{"compound": "Cu2HgSiTe2Se2(001) surface", "space_group": "Fmm2, no. 42", "method": "r2SCAN meta-GGA", "remark": "may be polar", "surface energy σ [J m-2]": 0.69}
{"compound": "KNaSe", "space_group": "Pnma", "method": "r2SCAN+rVV10", "crystal density [g/cm^3]": 2.85, "energy above the convex hull of competing phases [meV per atom]": -44, "E_coh [eV/atom]": 2.90}
{"compound": "Y4NiAu3", "space_group": "Pmm2, no. 25", "method": "the Boltzmann equation for a metal (r2SCAN, scaled by Ziman's formula, with PBEsol's spin-orbit correction)", "phonon contribution to the resistivity at 77 K from Ziman's formula with the r2SCAN functional and any spin-orbit coupling (SOC) correction [μΩ-cm]": 6.17}
{"compound": "Sc3Fe7B2", "space_group": "R-3m, no. 166", "method": "r2SCAN meta-GGA", "photon-energy span of the hyperbolic band [eV]": 0.00, "chroma C*": 3, "lightness index L*": 79, "a* (CIE 1976 L*a*b*)": 2, "CIELAB yellow-blue coordinate b*": 3, "plasma energy (minimum over polarisation directions) [eV]": 2.32}
{"compound": "Fe3Pt4Ga", "space_group": "P4/mmm, no. 123", "method": "r2SCAN meta-GGA", "ΔHf [eV/atom]": -0.41}
{"compound": "Cs2GeTe4", "space_group": "Pnma", "system": "(101) surface", "method": "r2SCAN meta-GGA", "ionisation energy [eV]": 4.03}
{"compound": "NaAg3O2", "space_group": "Ibam, no. 72", "method": "r2SCAN meta-GGA", "magnetic moment [μ_B/atom]": 0.00}
{"compound": "PtCu3", "space_group": "Pm-3m, no. 221", "method": "r2SCAN meta-GGA", "r.m.s. velocity on the Fermi surface [10⁵ m/s]": 7.42, "intraband plasma frequency for a-axis polarisation [eV]": 6.76, "Drude plasma frequency for E ∥ b [eV]": 6.76, "c-axis plasma energy ħω_p [eV]": 6.76}
{"compound": "CuCd2(PO4)2", "space_group": "P-1, no. 2", "method": "r2SCAN+U", "remark": "without scattering by spins", "lattice thermal conductivity along the a axis at 300 K from the Boltzmann transport equation with r2SCAN+U [W/m·K]": 3.98, "κ_lat,b (300 K, BTE, r²SCAN+U) [W/m·K]": 4.05, "c-axis lattice thermal conductivity at 300 K from the Boltzmann transport equation with r2SCAN+U [W/m·K]": 3.80, "maximum directional κL at 300 K from the r2SCAN+U phonon Boltzmann transport equation [W/m·K]": 4.41, "average lattice thermal conductivity of the isotopically pure crystal at 300 K (BTE, r2SCAN+U) [W/m·K]": 3.91}
{"compound": "Cr2Sb2O11", "space_group": "R32", "method": "r2SCAN+U", "G [GPa]": 26, "E [GPa]": 57}
{"compound": "CuS2Br6(001) surface", "space_group": "P-1, no. 2", "method": "r2SCAN+rVV10", "surface energy σ [J m-2]": 0.15}
{"compound": "Sr2Mg5Ag5", "space_group": "Pmmm", "method": "r2SCAN meta-GGA", "magnetic moment [μ_B/atom]": 0.00}
{"compound": "Sr3Sc4O9", "space_group": "R3, no. 146", "method": "Boltzmann equation in r2SCAN", "proportion of κL due to wave-like phonon tunnelling at 300 K (Boltzmann equation, r2SCAN) [%]": 30.02, "lattice thermal conductivity anisotropy κ_max/κ_min at 300 K (r2SCAN)": 1.24, "smallest principal value of the lattice thermal conductivity tensor at 300 K calculated with the r²SCAN functional [W/m·K]": 2.05, "r2SCAN average phonon linewidth-to-frequency ratio at 300 K [%]": 3.8, "average κL at 300 K (BTE, r2SCAN) [W/m·K]": 2.21}
{"compound": "As2OS2(102) surface", "space_group": "P4/nmm, no. 129", "method": "r2SCAN+rVV10", "remark": "perhaps lowered by a distortion", "surface energy σ [J m-2]": 0.22}
{"compound": "HgZnTe2", "space_group": "P-4m2, no. 115", "method": "perturbation theory (r2SCAN)", "high-frequency dielectric constant ε∞ used in the AMSET calculation": 10.4}
{"compound": "Mg2InTaO6", "space_group": "R3, no. 146", "method": "r2SCAN meta-GGA", "calculated electronic band gap [eV]": 4.46}
{"compound": "Li3BO3", "space_group": "P21/c", "method": "a fit to the RPA's screening (on r2SCAN's bands)", "inverse screening length [Å⁻¹]": 1.40}
{"compound": "Ta5W4(110) surface", "space_group": "I4/mmm, no. 139", "method": "r2SCAN meta-GGA", "WF [eV]": 4.87}
{"compound": "CeV2O5", "space_group": "Pbam", "system": "(021) surface", "method": "r2SCAN meta-GGA", "surface energy σ [J m-2]": 1.28}
{"compound": "Sr4Ga2O7(010) surface", "space_group": "P2_1/c, no. 14", "method": "r2SCAN meta-GGA", "remark": "perhaps lowered by a distortion", "surface energy σ [J m-2]": 1.00}
{"compound": "rock-salt CdTe", "space_group": "Fm-3m", "method": "r2SCAN+rVV10", "crystal density [g/cm^3]": 7.20, "energy above the convex hull of competing phases [meV per atom]": 125, "E_coh [eV/atom]": 2.29, "density of states at the Fermi level [per eV per atom]": 0.43, "measured": "CdTe (F-43m): cohesive energy = 97 kcal/mol; CdTe (zincblende, F-43m): density = 5.854 g/cm³"}
{"compound": "Ca3MgO4", "space_group": "Cmmm", "method": "r2SCAN0", "total (electronic + ionic) dielectric constant": 16.5, "measured": "Ca3MgO4 (alloy, Fm-3m): static permittivity = 10 (film, 15 nm, capacitance-voltage)"}
{"compound": "Sr2SiS4", "space_group": "P2_1/m, no. 11", "method": "HSE06 hybrid DFT", "volume [Å3/atom]": 24.7}
{"compound": "Cd2SiTe4", "space_group": "I-42m, no. 121", "method": "HSE06 with spin-orbit coupling", "E_inv (HSE06, negative for inverted bands) [eV]": 2.22, "HSE06+SOC band gap [eV]": 1.95, "topological bandgap Eg,topo (HSE06) [eV]": 0.00}